Calculated properties

## BaLaNO(100) (space group Pca21), 11.1 Å thick film
HISS results
calculated smallest direct gap: 1.679 eV

## VMoNi14 (space group Imm2)
HSE results
density of states within about 0.4 eV of the Fermi level: 0.644 states/eV per atom
energy of mixing from VNi7 and MoNi7 in the P-6m2 structure: -3.213 meV/atom

## Y3PS2 (space group P-3m1), (11-20) surface, 7.8 Å film
GGA-PBEsol results
surface energy: 1.36 J/m²

## ZrPd5In4 (space group P4/mmm), (101) surface, 13.0 Å film
GGA-PBEsol results
surface energy: 1.44 J/m²

## MnCo3 (space group R-3m)
GGA-PBEsol results
remark: doubtful
elastic constant C13: 93.12 GPa
elastic constant C33: 465.8 GPa
elastic constant C44: 120.2 GPa
Poisson's ratio (Hill average): 0.230
longitudinal speed of sound in a polycrystal: 6.593 km/s
transverse speed of sound in a polycrystal: 3.902 km/s

## La3In2Ga(10-10) (space group P-3m1), 14.1 Å thick film
HSE results
work function: 3.07 eV

## Ba3BiO (space group Pm-3m), point defect Ge_{Bi}, 1 out of 8
GGA-PBEsol results
remark: doubtful
substitution energy: 0.86 eV

## VRhAs(100) (space group Pnma), 6.0 Å thick film
r²SCAN results
remark: doubtful: this method may have relaxed the cell to another structure than the given one
net moment: 0.12 μB per atom

## Sc3Ir2Cu(110) (space group P4/mmm), 4.4 Å thick film
GGA-PBEsol results
work function: 3.63 eV

## TiNbAu (space group P4/nmm)
GGA-PBEsol results
remark: without LO-TO splitting
top optical phonon: 252 cm⁻¹

## Ag3PtAu4Al8 (space group P1)
HSE results
remark: doubtful: the cell and its end members may not have kept one structure
energy of mixing from AgAuAl2 and PtAuAl2 in the P-1 structure: 2.689 meV/atom

## Tl2MnSnCl6(10-10) (space group R-3), 8.6 Å thick film
GGA-PBEsol results
remark: not the ground state
net moment: 0.50 μB per atom

## TlMnAsI6 (space group P312), (11-20) surface, 11.0 Å film
r²SCAN results
largest spin moment on one atom: 4.415 μB

## CaAgF4 (space group I4/mcm), Br substituting for F, 1 in 16
SevenNet-l3i5 (machine-learned potential) results
substitution energy: 2.72 eV

## ordered HfS0.2Se1.6Te0.2 (space group Cm), ultrathin sheet, 2 ML
vdW-DF-cx results
calculated band gap: 0.43 eV

## Ta8VN9 (space group Cc), middle pair
HSE results
density of states within about 0.4 eV of the Fermi level: 0.031 states/eV per atom

## Ni2Sn3 (space group P63/mmc)
GGA-PBEsol results
lowest optical phonon at the zone centre (negative if imaginary): 65.34 cm⁻¹

## V3Rh5 (space group Amm2), neutral point defect v_{Rh} (site 3 of 3), supercell size: 32 atoms, chemical potential limit: Rh-rich
OFR2 results
remark: doubtful: it includes the strain energy of another functional's geometry
defect formation energy: 2.88 eV

## Mg6Bi2N(111) (space group Fm-3m), 10.4 Å thick film
HSE results
ionization potential: 3.56 eV

## MnTe (space group F-43m)
r²SCAN results
bulk modulus: 43 GPa
experiment: MnTe (F-43m): bulk modulus = 37 GPa (film, from Brillouin-scattering elastic constants)

## Cr6InSi (space group Pm-3), neutral Si-on-In antisite, 32-atom cell
r²SCAN results
density of states within about 0.4 eV of the Fermi level: 0.711 states/eV per atom

## MnZrS3(100) (space group P21/m), 13.9 Å thick film
PBEsol+SOC results
surface energy: 0.89 J/m²

## TaPdZn2 (space group P4/mmm), neutral Pd-on-Ta antisite, 32-atom cell
HISS results
density of states within about 0.4 eV of the Fermi level: 0.348 states/eV per atom

## Sc4ZrO (space group P-1), neutral He interstitial, 36-atom cell, from the pure elements
r²SCAN results
defect formation energy: 2.04 eV